According to HSE06 hybrid DFT, a neutral W vacancy (site 2 of 4) in W4STe7 (Cm) (24-atom cell, from the pure elements) (remark: doubtful: it includes the strain energy of another functional's geometry) has a defect formation energy of 2.89 eV. At the DFT-LDA level, a Ti(W) center in Zr-W-Mo compound Zr2WMo3 (R-3m, no. 166) (1 of 4 replaced) shows a density of states within about 0.4 eV of the Fermi level of 0.697 states/eV per atom. At the r2SCAN meta-GGA level, a Pb(Li) center (site 1 of 2) in NaLi2InF6 (sodium lithium indium fluoride) (R3, no. 146) (1 of 8 replaced) shows a lattice constant a of 5.486 Å, a lattice constant c of 14.28 Å, a mean distance from the doped site to its 3 nearest neighbours of 2.342 Å and a change in volume per atom of 7.220 %. At the PET-OMat-S (machine-learned potential) level, NaIBr3 (P-1, no. 2) shows an energy of formation of -0.82 eV/atom. According to GGA-PBEsol, a Sc(Hf) center in Hf3Zr3RhSb2 (hafnium zirconium rhodium antimonide) (P31m, no. 157) (1 of 9 replaced) has a density of states within about 0.4 eV of the Fermi level of 0.773 states/eV per atom. According to r2SCAN meta-GGA, a neutral v(Nb) center (site 2 of 3) in Nb-Pt compound Nb7Pt (R-3m, no. 166) (simulation box of 32 atoms) has a density of states within about 0.4 eV of the Fermi level of 0.843 states/eV per atom. According to HSE06 hybrid DFT, a neutral v(La) center (8-fold site) in Mg-La-Ag compound Mg3La4Ag (P4/mmm, no. 123) (simulation box of 32 atoms) has a density of states within about 0.4 eV of the Fermi level of 0.878 states/eV per atom. At the rev-vdW-DF2 level, the (11-20) surface of SrCu2Se2 (strontium copper selenide) (P-3m1, no. 164) (8.2 Å thick) shows an electron affinity of 3.22 eV. According to GGA-PBEsol, the Mg-La-Au-Zn compound MgLaAu4Zn2 (R-3m, no. 166) has a lowest optical phonon at the zone centre (negative if imaginary) of 49.27 cm⁻¹. At the r2SCAN meta-GGA level, a neutral S(i) center in CuHgSI (Pna21, no. 33) (simulation box of 32 atoms) shows a largest shift of a host atom of 1.210 Å. At the r2SCAN meta-GGA level, a neutral v(Te) center in Zr6IrTe2 (zirconium iridium telluride) (P31m, no. 157) (simulation box of 27 atoms) shows a density of states within about 0.4 eV of the Fermi level of 0.808 states/eV per atom. At the rev-vdW-DF2 level, an ultrathin sheet of SnGeS3 (P21/c, no. 14) (2-layer stack) shows a calculated smallest direct gap of 1.651 eV. In the lab, bulk SnGeS3 (P21/c) shows a band gap of 2.23 eV. According to HSE06 hybrid DFT, a Nb(Zr) center (12-fold site) in Zr6SiSb2 (P31m, no. 157) (1 of 18 replaced) has a substitution energy of 0.76 eV. According to vdW-DF2, a neutral v(Ba) center (20-fold site) in Ba-Pt-Cu compound Ba3Pt7Cu2 (R-3m, no. 166) (vs. pure elements, 36 atoms/cell) (remark: doubtful: it includes the strain energy of another functional's geometry) has a defect formation energy of 2.20 eV. At the r2SCAN meta-GGA level, a Cd(In) center in Mg-Pt-In compound Mg6PtIn2 (P31m, no. 157) (1 of 12 replaced) shows a lattice constant a of 8.025 Å, a lattice constant c of 3.391 Å, a mean distance from the doped site to its 11 nearest neighbours of 3.103 Å and a change in volume per atom of -0.420 %. At the r2SCAN meta-GGA level, a (010) film of Hf2ZnSi (about 9 Å thick (on the ordered crystal's own axes)) shows a work function of 4.08 eV. According to r2SCAN meta-GGA, a neutral Co-on-Pt antisite (next to 4 Fe, 4 Ni and 4 Pt) in Fe4Co2Pt5Ni5 (Amm2) (32-atom cell) has a density of states within about 0.4 eV of the Fermi level of 0.546 states/eV per atom, a spin polarisation near the Fermi level of -42.20 %, a net spin moment of the cell of 44.88 μB and a largest spin moment on one atom of 3.308 μB. According to HSE06 hybrid DFT, the (0 0 1) surface of Hf-Ga-Al compound HfGaAl (P4/nmm, no. 129) (20.9 Å thick) (remark: doubtful: it includes the strain energy of another functional's geometry) has a surface energy of 1.61 J/m2. According to r2SCAN meta-GGA, a F(O) center (2-fold site) in CaP2O4H4 (C2/c, no. 15) (1 of 16 replaced) has a net spin moment of the cell of 1 μB and a largest spin moment on one atom of 0.103 μB. According to HSE06 hybrid DFT, a Te(Se) center (2-fold site) in a sheet of WSnS2Se2 (Te doping level: 12.5%) (remark: doubtful) has a work function of 5.92 eV. According to MACE-MPA-0 (machine-learned potential), the (1 0 1) surface of BaRh2B2 (barium rhodium boride) (I4/mmm, no. 139) (3.7 Å thick) has a surface energy of 1.22 J/m2. According to r2SCAN+SOC, MoReSe4 (molybdenum rhenium selenide) (Pmmn, no. 59) (remark: doubtful: it includes the strain energy of another functional's geometry) has an energy of formation of -0.44 eV/atom. According to GGA-PBEsol, YZr5Zn6 (Immm) has a density of states within about 0.4 eV of the Fermi level of 0.708 states/eV per atom. At the MS-PBEl level, a Li(Ta) center in D022 TaAl3 (I4/mmm, no. 139) (1 of 9 replaced) (remark: doubtful: it includes the strain energy of another functional's geometry) shows a substitution energy of 1.16 eV.